DFT results

formula, space group, case, theory, remark, result, lab value
Cl1 Dy1 O3 Ti1, "C2/m, no. 12", -, "the study of doping limits (r2SCAN, against HSE06's band edges)", -, n-type doping limit below the conduction-band bottom -0.27 eV, -
Ag8 Ga1 Zn2, "C2/m, no. 12", -, r²SCAN, -, adsorption energy of H2O by r2SCAN -0.26 eV; adsorption energy of NH3 by r2SCAN -0.49 eV; adsorption energy of H2O less that of NH3 by r2SCAN 0.238 eV, -
Cu2 Ga1 Te3, "Imm2, no. 44", -, r²SCAN, -, shear modulus 21 GPa; Young's modulus 56 GPa, -
La2Ni4GeSb3, P-4m2, (112) surface, r²SCAN, "on (112), O next to La, H to La and Ni", barrier to splitting adsorbed H2O in r2SCAN 0.59 eV; energy of H2O's fragments side by side in r2SCAN -1.16 eV; transition-state energy for splitting H2O in r2SCAN -0.354 eV, -
Ag1 Li2 Sn2(001) surface, "I4_1/amd, no. 141", -, r²SCAN, -, surface energy 0.69 J/m², -
CaIr2O6, P-31m, (2-1-12) surface, r²SCAN, -, surface energy 1.08 J/m², -
In1 Mg2 N4 Sb1, "Pmn2_1, no. 31", -, r²SCAN, -, net magnetic moment 0.00 μB per atom, -
In2 Pd5 Pt5(001) surface, "C2/m, no. 12", -, r²SCAN, -, surface energy 1.69 J/m², -
Pb1 S2 Y4, "Cmcm, no. 63", -, r²SCAN, -, shear modulus 26 GPa; Young's modulus 70 GPa, -
Ca2 F6 Zn1, "P-31m, no. 162", -, "r2SCAN+U, scaled to measurement", -, energy of Mn²⁺'s emission from r2SCAN+U 2.18 eV, -
Ag1 Ta2 Te4, "C2/m, no. 12", -, r2SCAN+rVV10, -, net magnetic moment 0.00 μB per atom, -
Cu2InGaO4, P-3m1, -, HSE06, -, formation energy -1.27 eV per atom, -
chalcopyrite BeSiSb2, -, -, HSEsol, -, formation energy 0.02 eV per atom, -
4H-SrMnO3, "P6_3/mmc, no. 194", -, r2SCAN+U, -, largest atomic moment 2.51 μB; magnetisation 0.00 T; lead of parallel spins over the best other order -71 meV per magnetic atom, "SrMnO3 (Pm-3m): ordered moment = 2.6 μB (for Mn, 77 K, neutron diffraction)"
Bi8 Cl40 Cs1 K15, "P1, no. 1", -, HSEsol, -, net magnetic moment 0.00 μB per atom, -
Co1 Mg24 Ni7 O32, "Pm-3m, no. 221", -, r2SCAN+U, -, net magnetic moment 0.02 μB per atom, -
zinc-blende InP, "F-43m, no. 216", indium-site vanadium, "r2SCAN, against HSE06's band edges", -, "defect's donor level, below the conduction-band bottom 1.27 eV; defect's deepest level, from the nearer band edge 0.08 eV", -
Bi2 Mn1 Y6, "P-62m, no. 189", -, r2SCAN+rVV10, -, density 6.44 g/cm³; energy above competing phases -48 meV/atom; cohesive energy 4.44 eV/atom; states at Fermi level 0.30 per eV per atom, -
half-Heusler YPtSb(100) surface, -, -, r2SCAN+rVV10, may be polar, surface energy 1.49 J/m², -
Pm16TeSe7O48, P-1, -, r²SCAN, -, formation energy -2.52 eV per atom, -
Be1 Hg3 Se4, "I-42m, no. 121", -, r2SCAN+rVV10, -, density 7.59 g/cm³; energy above competing phases 38 meV/atom; cohesive energy 2.50 eV/atom, -
Cu1 Pd6 Sn2(001) surface, "P4_2/mnm, no. 136", -, r²SCAN, -, work function 4.67 eV, -
B1 W2, "I4/mcm, no. 140", -, r²SCAN, -, density 17.11 g/cm³; energy above competing phases -16 meV/atom; cohesive energy 7.64 eV/atom; states at Fermi level 0.54 per eV per atom, "density = 17.09 g/cm³ (tetragonal, theoretical density)"
RbPt2S3, R-3m, -, HSE06, -, calculated least direct gap 2.17 eV; calculated band gap with spin-orbit coupling 2.07 eV, -
Cs2HgGeTe4, I-42m, -, vdW-DF3-opt2, -, density 5.81 g/cm³; energy above competing phases 10 meV/atom, -
Sc10Sb3Te3, P21/m, -, "r2SCAN+rVV10, for its lowest face", -, surface energy 1.01 J/m²; work function 3.63 eV, -
In1 Nb1 O3, "R-3, no. 148", -, HSE06, -, calculated band gap 1.53 eV, -
Al1 Sn1 Ti6(0001) surface, "P-6m2, no. 187", -, r²SCAN, -, surface energy 1.90 J/m², -
Fe2 Rh5 Si1, "Pbam, no. 55", -, r²SCAN, -, shear modulus 104 GPa; Young's modulus 272 GPa, -
Fe1 O3 Sr2, "Immm, no. 71", -, r²SCAN, -, formation energy -2.50 eV per atom, -
Mn5Si3-type Zr5Si3(10-10) surface, -, -, PBEsol, -, surface energy 2.25 J/m², -
As12 Ge7 Os1 P4 Zn8, "P1, no. 1", -, HSE06, -, calculated band gap 0.87 eV, -